orthorhombic NaGaH4 [Cmcm]; PBEsol+D3(BJ); calculated largest energy gap near the Fermi level 4.335 eV; calculated E_LUMO − E_HOMO 4.335 eV
trigonal Sn2PtS6 [P-3m1], Sn_Pt (q = 0), 36-atom supercell; rev-vdW-DF2; calculated largest energy gap near the Fermi level 0.566 eV; calculated E_LUMO − E_HOMO 0.566 eV
orthorhombic LiHS [Pmc2_1], Sb_S (site 1 of 2), 1 in every 8 substituted; HSE06@PBE; calculated largest energy gap near the Fermi level 1.958 eV; calculated E_LUMO − E_HOMO 1.067 eV; total spin moment per cell 1 μ_B; maximum spin magnetic moment on a single atom 0.286 μ_B
trigonal SnSi5 [P3m1], Ga_Si (site 3 of 5), 1 in every 20 substituted; LAK; calculated largest energy gap near the Fermi level 0.603 eV; calculated E_LUMO − E_HOMO 0.000 eV
tetragonal CdAs2 [I4_122]; DFT (PBE); calculated largest energy gap near the Fermi level 0.317 eV; calculated E_LUMO − E_HOMO 0.317 eV [observed: band gap = 1.0 eV (tetragonal)]
monoclinic ordered Ge0.75Si0.25O2 [C2]; DFT (PBEsol); calculated largest energy gap near the Fermi level 3.740 eV; calculated E_LUMO − E_HOMO 3.740 eV
monoclinic InGa2AlO6 [Cm], Al_Ga (q = 0) (4-fold site), 30-atom supercell; mBJ; calculated largest energy gap near the Fermi level 3.623 eV; calculated E_LUMO − E_HOMO 3.623 eV
WMoS2Se2 [P-6m2], neutral Se vacancy, 24-atom cell; HSE06@PBE; calculated largest energy gap near the Fermi level 0.873 eV; calculated E_LUMO − E_HOMO 0.873 eV [observed: WMoS2Se2 (alloy, P63/mmc): optical gap = 1.74 eV (nanostructure, UV-Vis absorbance)]
1T-HfS2 [P-3m1], Sc substituting for Hf, under +3% of biaxial strain in the (0001) plane, 1 in 9; hybrid DFT (HSE06); calculated largest energy gap near the Fermi level 1.382 eV; calculated E_LUMO − E_HOMO 0.000 eV; maximum spin magnetic moment on a single atom 0.051 μ_B [observed: undoped HfS2 (P-3m1): band gap = 1.96 eV (indirect)]
alpha-cristobalite SiO2 [P4_12_12]; PBEsol+D3(BJ); calculated largest energy gap near the Fermi level 5.386 eV; calculated E_LUMO − E_HOMO 5.386 eV [observed: SiO2 (amorphous, fused silica): band gap = 9.0 eV (298 K)]
half-Heusler LiMgBi [F-43m]; hybrid DFT (HSE06); calculated largest energy gap near the Fermi level 1.111 eV; calculated E_LUMO − E_HOMO 1.111 eV [observed: band gap = 0.4 eV (antifluorite type)]
rhombohedral ScInGaAlO6 [R3], In_Ga (q = 0), 40-atom supercell; revPBE; calculated largest energy gap near the Fermi level 3.179 eV; calculated E_LUMO − E_HOMO 3.179 eV